Calculated properties

Compound & Space group & System & measured & Theory & Unit-cell edge length a [Å] & b-axis lattice constant [Å] & c-axis lattice parameter [Å] & Crystallographic density D_x [g/cm³] & Average nearest-neighbor distance [Å] & Shortest N–neighbor distance in the first coordination shell [Å] \\
\hline
N2S3O & #9 & 4 GPa & N2S3O (Cc): a = 7.617, b = 9.23, c = 7.05 Å (93 K, X-ray diffraction, on the paper's own axes) & r2SCAN+D3(BJ) & 7.112 & 8.504 & 6.814 & 2.541 & 1.547 & 1.556 \\